BaPdAg2In4(10-10) slab (R-3m), film thickness 6.7 Å | optPBE-vdW | work function 3.84 eV
In2Te5 (Cmc2_1) | rev-vdW-DF2 | computed band gap 0.62 eV
Fe2Ga2S5 (P-3m1), two-dimensional crystal, 1 monolayer | HSE06 (remark: not the ground state) | ionization potential 5.02 eV
ReSSe (I-4m2) | HSE06 | computed widest gap near the Fermi level 1.026 eV | computed gap between filled and empty levels 1.026 eV [experiment: ReSSe (alloy, P-1): optical gap = 1.39 eV (exciton peak in optical absorption)]
MoRh2Zn (P4/mmm), (110) surface, 3.9 Å film | HSEsol (remark: doubtful: it includes the strain energy of another functional's geometry) | surface energy 2.65 J/m²
AgZn2InTe4 (I-42m), Au substituting for Zn, 1 in 8 | PET-OMat-S (machine-learned potential) | substitution energy 0.98 eV
VW3Ir4 (Imm2) | BEEF-vdW (remark: doubtful: the cell and its end members may not have kept one structure) | energy of mixing from VIr and WIr in the Cmmm structure 16.81 meV/atom
Ca3V2O8 (C2/m), Sn on the vanadium site, on 1 of 8 sublattice sites | mTASK | net spin moment of the cell 1 μB | largest spin moment on one atom 0.775 μB
Ti2TaCo3 (P4/mmm) | PBEsol | formation energy -0.34 eV per atom
Hf3ZrS2Se6 (Pm) | r2SCAN+D3(BJ) | volume 24.7 Å³ per atom
InGa3P2Sb2 (P-4m2), Si substituting for Ga (next to 4 Sb), 1 in 12 | HSE06 (remark: doubtful) | substitution energy 1.60 eV
K5AuBi2 (R-3m), Rb substituting for K (next to 6 Bi and 8 K), 1 in 20 | r²SCAN | substitution energy -0.01 eV
V4MoIr5(110) slab (P4/mmm), film thickness 7.7 Å | PBEsol | computed band gap 0.00 eV
PtSeTe(010) slab (P2_1/m), film thickness 5.9 Å | r²SCAN (remark: doubtful: it includes the strain energy of another functional's geometry) | surface energy 0.81 J/m²
PtAg2, (10-11)-oriented slab, ~11 Å thick ({511} of the parent cubic lattice), outermost Ag replaced by Cu | PBEsol | work function 4.93 eV
Ga3AlAs4 (Pmm2), neutral Al on the As site (next to 2 Al and 2 Ga), pure-element reservoirs, 32-atom supercell | AM05 (remark: doubtful: it includes the strain energy of another functional's geometry) | formation energy 3.36 eV
MgNi2Sb (Fm-3m) | PBEsol+DMFT | largest lasting moment of a d shell in the paramagnet 0.040 μB | largest instantaneous moment of a d shell 0.864 μB
Ba2RhAuN (P4/mmm) | r²SCAN | volume 25.0 Å³ per atom
Zr3Ti2N5 (I4/mmm), neutral Zr on the Ti site, supercell size: 50 atoms | r²SCAN | mean outward shift of the defect site's first shell of neighbours 0.049 Å | largest shift of a host atom 0.077 Å
YAu3(001) slab (Pmmn), film thickness 5.1 Å | PET-OMAD-S (machine-learned potential) | surface energy 0.89 J/m²
VCrFe2 (F-43m) | PBEsol+DMFT | largest lasting moment of a d shell in the paramagnet 1.351 μB | largest instantaneous moment of a d shell 2.138 μB
MnIr2Co (P4/mmm), neutral Mn vacancy, supercell size: 32 atoms | r²SCAN | mean outward shift of the defect site's first shell of neighbours -0.048 Å | largest shift of a host atom 0.067 Å
CsRhSe2 (P-3m1) | SevenNet-0 (machine-learned potential) | shear modulus (Hill average) 17.87 GPa | Young's modulus (Hill average) 47.90 GPa | elastic constant C11 87.71 GPa | elastic constant C12 47.08 GPa | elastic constant C13 30.40 GPa | elastic constant C33 66.95 GPa
wurtzite-stannite Cu2HgSiS4, Sn on the Si site, on 1 of 4 sublattice sites | GW (G₀W₀@r2SCAN) | computed widest gap near the Fermi level 0.784 eV | computed gap between filled and empty levels 0.784 eV